First-principles data

Within LAK, GdPd3 [Pm-3m] is found to have a lattice constant a of 4.219 angstrom. Experiment gives GdPd3 (Pm-3m) a = 4.085 Å (304 K, X-ray diffraction).

Within B3LYP, YLF (YLF) is found to have a lattice constant a of 5.201 angstrom and a cell length c of 10.817 angstrom. Experimentally, LiYF4 (I41/a) has a = 5.164, c = 10.741 Å (diffraction).

Within optB86b-vdW, KYbW2O8 [C2/c] is found to have a lattice constant a of 10.639 angstrom, a cell length b of 10.328 angstrom, a cell length c of 7.507 angstrom and a crystallographic angle β of 130.70 deg.

alpha-titanium silicon carbide was studied in PBE0, where its lattice constant a equals 3.047 angstrom and its cell length c equals 17.575 angstrom. In the lab, it shows a = 3.067, c = 17.671 Å (312 MAX phase).

Within revPBE+D3, GaCl3 [C2/m] is found to have a lattice constant a of 11.976 angstrom, a cell length b of 6.884 angstrom, a cell length c of 6.988 angstrom and a crystallographic angle β of 125.44 deg.

Within HSE06+D3, AlB2-type terbium diboride is found to have a lattice constant a of 3.258 angstrom and a cell length c of 3.848 angstrom. In experiments on it, a = 3.29, c = 3.878 Å (AlB2 type).

LuCd4O(BO3)3 [Cm, #8] was studied in r²SCAN+D4, where its lattice constant a equals 7.901 angstrom, its cell length b equals 15.670 angstrom, its cell length c equals 3.432 angstrom and its crystallographic angle β equals 99.63 deg.

Within MS2, 3R-silver indium oxide is found to have a lattice constant a of 3.279 angstrom and a cell length c of 18.930 angstrom. Experiment gives it a = 3.276, c = 18.875 Å (3-layer polytype, powder X-ray diffraction).